Calculated properties

With r2SCAN, we obtain for YCd₂SbO₆ [R3] (lattice parameters set to YCd₂BiO₆ values) (remark: without LO-TO splitting) a highest phonon wavenumber at q = 0 (without LO–TO splitting) of 658 cm^-1. With HSE06+BSE, we obtain for K₂PbS₂O₈ [R3̄m] an EB of the lowest-lying direct exciton of 1.246 eV, a spectral position of the lowest-energy bright exciton of 4.916 eV and a refractive index at λ = 589 nm from the Bethe–Salpeter equation of 1.814. As measured, it has a refractive index of 1.712 (palmierite, at 589 nm). With PBEsol, we obtain for ordered MgS₀.₅Te₀.₅ [P3m1] (external pressure of 4 GPa) a cell volume per atom of 25.4 Å3/atom. With PBEsol, we obtain for Ba2SrMgAg2 [I4/mmm] a cell volume per atom of 32.9 Å3/atom. Calculations on Cs3Ag3As2 [R-3m] with PBEsol yield a directional harmonic mean hole mass ⟨1/mh*⟩⁻¹ of 0.950 mₑ, a Hill-averaged shear modulus GH of 8.11 GPa, an isotropic Young's modulus in the Voigt–Reuss–Hill (VRH) scheme of 21.66 GPa, a c11 of 33.64 GPa and a c12 of 11.86 GPa. Calculations on dicobalt carbide [Pnnm] ((001)-plane biaxial strain: -2.25%) with WC yield a cell volume per atom of 8.7 Å3/atom. In experiments on unstrained Co2C (Pnnm), the volume is 9.38 Å³/atom (diffraction). With HSE06, we obtain for ordered In₀.₅Al₀.₅P [P4̄m2] (under biaxial strain of +3% in the (001) plane, other dimensions fixed) a theoretical minimum direct band gap of 2.201 eV. As measured, In0.5Al0.5P (alloy, F-43m) has a smallest direct gap of 2.61 eV (film, 6e+17 carriers per cm³, p-type cladding layer in laser structure, photoreflectance). Calculations on Cd₄ZnSeTe₄ [I4̄m2] with Stillinger-Weber (force field) yield a Hill-averaged shear modulus GH of 21.50 GPa, an isotropic Young's modulus in the Voigt–Reuss–Hill (VRH) scheme of 55.91 GPa, a c11 of 79.61 GPa, a c12 of 26.53 GPa, a c13 of 34.64 GPa and a c33 of 68.68 GPa. With HSE06, we obtain for MgCd₂ZnO₄ [R3m] a density of 5.605 g/cc, an average nearest-neighbor distance of 2.041 Å, a unit-cell parameter a of 3.384 Å, a c-axis lattice parameter of 33.92 Å and an average distance from the O site to its 4 nearest neighbors of 2.093 Å. Calculations on In₄Al₃P₆Sb [Cm] with HSE06 yield a theoretical electronic band gap of 1.80 eV. Calculations on LiIrS₂ [P3̄m1] with HISS yield a lowest optical phonon frequency at Γ (imaginary shown as negative) of 156.5 cm^-1. With HSE06, we obtain for LiNO3 [R32] a theoretical electronic band gap of 4.90 eV. Calculations on Ag₂GeTeO₆ [R3] with HSE06 (remark: without LO-TO splitting) yield a highest phonon wavenumber at q = 0 (without LO–TO splitting) of 715 cm^-1. With r2SCAN, we obtain for ZrTi₃Zn₂N₂ [Pm] an avg. distance from Ti to its 3 NNs of 2.088 Å and an avg. distance from Zr to its 3 NNs of 2.245 Å. With TPSSh, we obtain for vanadium pentasulfide [P2₁/m] a theoretical electronic band gap of 0.28 eV. Calculations on LaAgTe [P4/nmm] with HSE06 yield a density of states within about 0.2 eV of the Fermi energy of 0.207 states/eV per atom. Calculations on Hf₂TiO₆ [P3̄m1] with MS2 yield a theoretical minimum direct band gap of 2.852 eV. With PET-OMAD-S+D3(BJ) (machine-learned potential), we obtain for BeCdSe₂ [Cm] (external pressure of 1.5 GPa) a cell volume per atom of 20.6 Å3/atom. Calculations on TaWMo₂As₄ [Amm2] with PET-OMat-S (machine-learned potential) yield a formation enthalpy of -0.20 eV atom⁻¹. With MS2, we obtain for Nb2MoIr [Fm-3m] a formation enthalpy of -0.27 eV atom⁻¹. With PBEsol, we obtain for RbMgN₃O₆ [R3] a formation enthalpy of -0.98 eV atom⁻¹. Calculations on K2CaHfS4 [P2/m] with vdW-DF2 (remark: without LO-TO splitting) yield a highest phonon wavenumber at q = 0 (without LO–TO splitting) of 298 cm^-1. Calculations on Ca₃AsFBr₂ [P4/mmm] with HSE06 yield a theoretical minimum direct band gap of 2.608 eV. With HSE06, we obtain for monoclinic BaBiO3 [C2/m] a theoretical electronic band gap of 0.92 eV.